DFT results

Crystal, Space group, System, Method, Result, expt.
Pt2AuZn6 intermetallic, C2/m, "point defect Al_Zn (next to 3 Au, 4 Pt and 5 Zn), substituted fraction x = 1/24", DFT-r2SCAN, unit-cell edge length a 8.565 angstrom; b 3.854 angstrom; cell length c 8.235 angstrom; ⟨d⟩ from the doped site to its 12 NNs 2.746 angstrom; volume change per atom 0.036 %, -
CoIn3 intermetallic, P42/mnm, -, DFT-r2SCAN, unit-cell edge length a 6.813 angstrom; cell length c 7.078 angstrom; calculated density 8.156 g cm⁻³; mean distance to the closest neighbouring atom 2.596 angstrom; mean interatomic distance between cobalt and its 9 nearest neighbouring atoms 2.682 angstrom, "a = 6.834, c = 7.092 Å (diffraction)"